Compound & Symmetry & System & Functional & Remark & Result & experiment \\
\hline
Y16Mo15O48Te & P-1 & (10-1) surface & r²SCAN+U & - & γ$_{surf}$ 1.39 J m⁻² & - \\
NbP (niobium monophosphide) & P$\bar{6}$m2, #187 & - & r²SCAN+rVV10 & - & volume per atom 15.9 Å³/atom & - \\
perovskite lanthanum tungsten nitride & - & - & r²SCAN & - & crystal density 9.34 g/cm^3; E$_{compound}$ − E$_{competing}$ phases -93 meV atom⁻¹; E$_{coh}$ 6.47 eV atom⁻¹ & - \\
Cr5 O14 Sr5 & R$\bar{3}$m, #166 & - & r²SCAN+rVV10 & - & heat of formation -2.78 eV atom⁻¹ & - \\
Cu1 Pt5 S8(100) surface & F$\bar{4}$3m, #216 & - & r²SCAN & - & γ$_{surf}$ 0.70 J m⁻² & - \\
MgRuO4 & P2/c & - & r²SCAN & - & volume per atom 10.7 Å³/atom & - \\
Ba1 Gd1 O3 & R$\bar{3}$c, #167 & - & HSE06 & - & heat of formation -2.62 eV atom⁻¹ & - \\
Al1 Zn1(10$\bar{1}$4) surface & R$\bar{3}$m, #166 & - & r²SCAN & - & electron work function 4.10 eV & - \\
Nb1 Ta1 Te4 & P1, #1 & - & r²SCAN+D4 & - & volume per atom 27.0 Å³/atom & - \\
Ba2InNbO6 & Fm-3m & interstitial H & the study of a defect (r²SCAN, against HSE06's band edges) & - & mid-gap defect formation energy in the most favourable chemical-potential limit 1.03 eV & - \\
Th2ZnGa3 & Fmmm & - & r²SCAN & - & modulus of rigidity 71 GPa; E-modulus 172 GPa & - \\
Be3 Nb2 Pd1 & P6$_3$/mmc, #194 & - & r²SCAN & - & crystal density 7.03 g/cm^3; E$_{compound}$ − E$_{competing}$ phases 46 meV atom⁻¹; E$_{coh}$ 5.00 eV atom⁻¹; D(E$_F$) 0.66 per eV per atom & - \\
In5 P3 Te3 & P222$_1$, #17 & - & r²SCAN+rVV10 & - & crystal density 5.29 g/cm^3; E$_{compound}$ − E$_{competing}$ phases 16 meV atom⁻¹; E$_{coh}$ 3.21 eV atom⁻¹ & - \\
Cu16Zn8CoSn7Se24S8 & P1 & - & r²SCAN & - & K$_0$ 67 GPa & - \\
Ag3 Mn2 & P4/m, #83 & - & r²SCAN & - & modulus of rigidity 34 GPa; E-modulus 91 GPa & - \\
Ge1 Si2 V5(100) surface & I4/mcm, #140 & - & PBEsol & - & electron work function 4.20 eV & - \\
B15 Ni8 O32 Sc1 & P1, #1 & - & r²SCAN+U & - & net magnetic moment μ 0.00 Bohr magnetons per atom & - \\
Al3 Ca3 O14 Sb1 Si2 & P321, #150 & Cu interstitial defect & r²SCAN, against HSE06's band edges & - & donor depth below E$_c$ 1.08 eV; acceptor ionization energy ΔE$_A$ from the valence band edge 4.92 eV; depth of the deepest CTL from the closest band edge 2.18 eV & - \\
Cu17 Sn2(0001) surface & R$\bar{3}$m, #166 & - & r²SCAN & - & γ$_{surf}$ 1.25 J m⁻² & - \\
NdMnSi2 & Cmcm & - & r²SCAN+rVV10 & 4f moments left out & net magnetic moment μ 0.00 Bohr magnetons per atom & saturation moment per atom = 1.025 μB (powder, 4.2 K, magnetisation extrapolated to infinite field) \\
Ca3NF3 & Pm-3m & - & an optimally tuned hybrid & - & calculated VBM–CBM gap 4.29 eV & - \\
sillenite Bi$_{12}$TiO$_{20}$ & - & - & r²SCAN+rVV10 & - & K$_0$ 67 GPa & - \\
Cu5 Pd5 Sm2(011) surface & Pmmm, #47 & - & r²SCAN & - & γ$_{surf}$ 1.59 J m⁻² & - \\
neodymium hafnium oxide pyrochlore & - & - & r²SCAN & - & K$_0$ 181 GPa & - \\